Computed values

| formula | symmetry | system | method | result | experiment |
|---|---|---|---|---|---|
| Cu2CdSiSe4 | Pmn21 | +1% uniaxial strain along [010] | GLLB-SC | calculated E<sub>g</sub>^dir 1.511 eV | - |
| ordered CsCuClI<sub>0.5</sub>Br<sub>0.5</sub> | #38 | uniaxial strain ∥ [001]: +1.5% | HSE | calculated E<sub>g</sub>^dir 3.280 eV; energy relative to the unstrained structure 0.321 meV atom⁻¹; σ<sub>uniaxial</sub> (tensile > 0) 0.206 GPa | - |
| chalcopyrite AgGaS<sub>2</sub> | - | - | DFT-LDA | calculated E<sub>g</sub>^dir 0.812 eV | band gap 2.73 eV |
| PbMg<sub>4</sub>SeTe<sub>4</sub> | #139 | - | HSE | calculated E<sub>g</sub>^dir 1.386 eV; hole effective mass (harmonic mean over directions) 0.309 m_e | - |
| ordered Mg<sub>0.5</sub>Zn<sub>0.5</sub>O | #141 | under biaxial strain of -1.5% in the (001) plane | r²SCAN | calculated E<sub>g</sub>^dir 3.888 eV | Mg0.5Zn0.5O (alloy, P63mc): band gap 4.5 eV (film) |
| ZnAl2Se4 | I-4 | - | evGW0@PBEsol | calculated E<sub>g</sub>^dir 3.696 eV | band gap 3.52 eV (at 13 K, by optical spectroscopy, on a single crystal) |
| Rb<sub>4</sub>GaBr<sub>5</sub> | #79 | at the lattice parameters of K<sub>4</sub>GaBr<sub>5</sub> | GGA-PBEsol | calculated E<sub>g</sub>^dir 3.196 eV | - |
| PCl<sub>3</sub> | #2 | - | GW (G0W0 from PBE) | calculated E<sub>g</sub>^dir 6.000 eV | - |